## MoVFeO7 (space group #2)
r²SCAN+U results
bulk modulus K: 77 GPa

## Ga4ZnMn5 (space group #2), gap: HSE06, wavelength: 193, period: 100, width: 30, height: 150
r²SCAN, with independent particles results
real part of the film's complex refractive index at 193 nm: 1.62
imaginary part of the film's refractive index at 193 nm: 2.52

## lithium borocarbide (LiBC) (space group #194)
r²SCAN with the gap of HSE06, with independent particles results
imaginary part of the film's refractive index at 248 nm: 1.26
real part of the film's complex refractive index at 248 nm: 1.96

## SnCs2Sb2S6 (space group #147)
hybrid DFT (HSE06) results
calculated energy band gap: 1.99 eV

## Gd2CaTe4 (space group #122)
DFT (r2SCAN) results
cell volume per atom: 30.5 Å³/atom

## PdNa2C2 (space group #164)
r²SCAN+rVV10 results
lattice thermal conductivity κ_a at 300 K from r2SCAN BTE calculations: 2.17 W/mK
lattice thermal cond. κ_latt ∥ b (T = 300 K, r2SCAN, Boltzmann eq.): 2.17 W/mK
κ_ph ∥ c (300 K, BTE, r2SCAN): 12.20 W/mK
phonon mean free path at 50% cumulative lattice thermal conductivity at 300 K (BTE, r2SCAN): 19.0 nm
average LTC at 300 K excluding isotope scattering, from r2SCAN Boltzmann transport calculations: 5.57 W/mK
relative weight of four-phonon processes in the scattering of heat-conducting phonons at 300 K (r2SCAN Boltzmann transport): 18.4 %

## Bi5Sn2Ba4 (space group #139)
DFT (r2SCAN) results
avg. imaginary dielectric constant from band-to-band transitions (800–2500 nm): 14.7
volume-normalized absorption cross-section of a small spherical particle in water, averaged over λ = 700–1350 nm: 2.0 μm² per μm³
volume-normalized absorption cross-section of a small spherical particle in water, averaged over λ = 400–700 nm: 35.8 μm² per μm³

## BaSrZrNbO6 (space group F-43m)
hybrid DFT (HSE06) results
density ρ: 6.05 g/cm3
energy relative to competing phases: 61 meV per atom

## CuSr2GeSi2 (space group #69)
phonons alone in r²SCAN, at 300 K results
r2SCAN electron mean free path at 300 K: 17.2 nm

## SnSrTeO6 (space group #149)
hybrid DFT (HSE06) results
ΔE_f: -1.81 eV per atom

## ReO3-type aluminum fluoride
DFT (r2SCAN) results
ΔE_f: -3.86 eV per atom
observed: AlF3 (hexagonal, R-3c): formation enthalpy = -1504.1 kJ/mol (298 K)

## Mg2Ge2As3P (space group #5)
strained cells' levels (r²SCAN, without spin-orbit coupling) results
electron DP constant: 4.5 eV

## Sn2BaP2 (space group #166), temperature: 300
Boltzmann equation in PET-MAD, on a structure that the potential relaxed and DFT didn't results
directionally averaged lattice contribution to the thermal conductivity at 300 K (MLFF + BTE): 6.06 W/mK
largest eigenvalue of the κ_l tensor at 300 K (MLIP + BTE): 7.43 W/mK
MLIP-BTE phonon thermal conductivity at 300 K, minimised over all directions: 3.32 W/mK
lattice thermal conductivity anisotropy ratio κ_max/κ_min at 300 K (BTE, machine-learned potential): 2.24
directionally averaged lattice thermal conductivity κ_L of the isotopically pure crystal at 300 K from the phonon BTE with an ML potential: 6.58 W/mK
average phonon broadening relative to mode frequency at 300 K from the BTE with a machine-learning force field: 0.78 %

## sulfur (S) (space group #154)
optB86b-vdW results
ΔE_f: 0.02 eV per atom
observed: S (monoclinic, P21/c): formation enthalpy = 0.297 kJ/mol, or 0.00308 eV/atom (298 K, relative to rhombic sulfur)

## FeAsTe (space group #14)
AMSET without the carriers' screening of phonons (r²SCAN's bands fitted to HSE06's, with spin-orbit coupling) results
Fröhlich scattering fraction for electrons in the impurity-free crystal at 300 K: 81 %
best-to-worst-axis S²σ ratio at 300 K from AMSET, at the electron concentration that maximizes the best-axis S²σ: 4.9
AMSET-calculated best-axis power factor (PF) at 300 K, maximized over electron concentration: 101.4 μW/(cm K²)
n-type electrical conductivity from AMSET at a carrier density of 10¹⁹ cm⁻³ and T = 300 K: 51 S/cm
AMSET-calculated mobility at 300 K for an electron concentration of 10¹⁹ cm⁻³: 32 cm²/(V s)

## Ca3N (space group P63/mcm)
r²SCAN+rVV10 results
minimum plasma energy over polarizations: 2.79 eV
intermediate-to-maximum principal plasma frequency ratio: 0.66
solar absorptance of a flat surface: 46 %
light transmittance τ_v of a layer of thickness 10 nm under daylight illumination: 83 %
LSPR quality factor −ε′/ε″ (λ = 1064 nm): 1.55
optical reflectance for 1064 nm light: 82 %

## AlIn3Sb4 (space group #215)
r²SCAN+rVV10 results
ΔE_f: -0.20 eV per atom

## GaSn2Bi (space group I-42d)
Meep, on r²SCAN results
wire-grid polarizer extinction ratio at 248 nm: 23.2 dB
transmittance of the wire-grid polariser at a wavelength of 248 nm: 52 %

## Ag5Sc (space group #12)
DFT (r2SCAN) results
cell volume per atom: 17.9 Å³/atom

## CBTS (BaCu2SnS4) (space group #152)
hybrid DFT (HSE06) results
lattice contribution to the a-axis thermal conductivity at 300 K (HSE06 + BTE): 1.57 W/mK
κ_lat along the b axis at 300 K from the phonon Boltzmann equation in HSE06: 1.57 W/mK
lattice thermal conductivity along the c axis at 300 K (BTE, HSE06): 1.49 W/mK
mean free path above which phonons carry half of the heat at 300 K (Boltzmann transport, HSE06): 51.6 nm
mean phonon thermal conductivity κ_ph at 300 K for isotopically pure material (Boltzmann transport, HSE06): 1.55 W/mK
τ_4ph⁻¹/τ_tot⁻¹ for heat-carrying phonons at T = 300 K (HSE06, Boltzmann equation): 9.0 %

## SnMgNa2S4 (space group #5)
r²SCAN+rVV10 results
ΔE_f: -1.17 eV per atom

## Al3CuRu2 (space group #164)
DFT (r2SCAN) results
total magnetic moment per atom: 0.00 μ_B/atom

## 6H hexagonal perovskite Ta2SrBa3O9, (10-14)-oriented surface
DFT (r2SCAN) results
remark: may be polar
surface formation energy: 1.21 J m-2

## V2MgO4 (space group #88)
r²SCAN+U results
cell volume per atom: 10.7 Å³/atom
observed: V2MgO4 (Fd-3m): volume = 10.66 Å³/atom (diffraction)

## FeMnSi (space group #164)
r²SCAN+DMFT at 600 K with a fixed double counting results
relative change in resistivity for a tenfold reduction in the assumed scattering rate: 7 %
thermoelectric power factor S²σ of the paramagnetic phase at 600 K from DMFT: 0.2 μW/(cm K²)
DMFT-calculated κ_el at 600 K: 8.79 W/mK

## Na4Fe(P3O9)2·2H2O (space group #2)
r²SCAN+U results
bulk modulus K: 32 GPa

## W2TiSi6 (space group #139)
r²SCAN, quasi-harmonic to first order results
α_V/3 at 300 K (r2SCAN): 7.5 ×10⁻⁶ K⁻¹
mean α_L (r²SCAN, 300–1000 K): 8.4 ×10⁻⁶ K⁻¹
average Grüneisen parameter at 300 K (r2SCAN): 1.68
r2SCAN thermal pressure coefficient at 300 K: 4.42 MPa/K

## delafossite RhCuO2
r²SCAN+U+rVV10 results
bulk modulus K: 185 GPa

## FeCu8Y3Sr6O22 (space group #10)
r²SCAN+U results
remark: the magnetic order is undecided
total magnetic moment per atom: 0.12 μ_B/atom

## Na3Si3N5 (space group #2), temperature: 300, mass of: Na, mass: 137.3
Boltzmann equation in r²SCAN, with Na's mass set to 137.3 results
off-diagonal share of the phonon thermal conductivity at 300 K from r2SCAN Boltzmann transport with one atomic species assigned a different mass: 9.45 %
four-phonon scattering fraction for heat-carrying modes at 300 K from the Boltzmann transport equation with r2SCAN and an altered atomic mass for one element: 9.5 %
phonon mean free path at 50% cumulative lattice thermal conductivity at 300 K (BTE, r2SCAN, one element's mass changed): 5.7 nm
lattice thermal conductivity along the a axis at 300 K from the Boltzmann transport equation in r2SCAN with the atomic mass of one element changed: 4.26 W/mK
b-axis lattice thermal conductivity at 300 K (BTE, r2SCAN) with the atomic mass of one element changed: 3.59 W/mK
κ_ph ∥ c (300 K, phonon BTE, DFT-r2SCAN, modified mass for one element): 4.18 W/mK

## LaIn3N4 (space group Cm)
evGW0 from r²SCAN results
smallest direct gap from eigenvalue self-consistent GW0: 1.11 eV

## neodymium disilicate (Nd2Si2O7) (space group #12)
Slack's formula on r²SCAN's elastic constants results
κ_L (Slack, 300 K): 2.1 W/mK
observed: Nd2Si2O7 (P41): thermal conductivity = 1.2 W/(m K) (polycrystal, 295 K, steady-state thermoreflectance)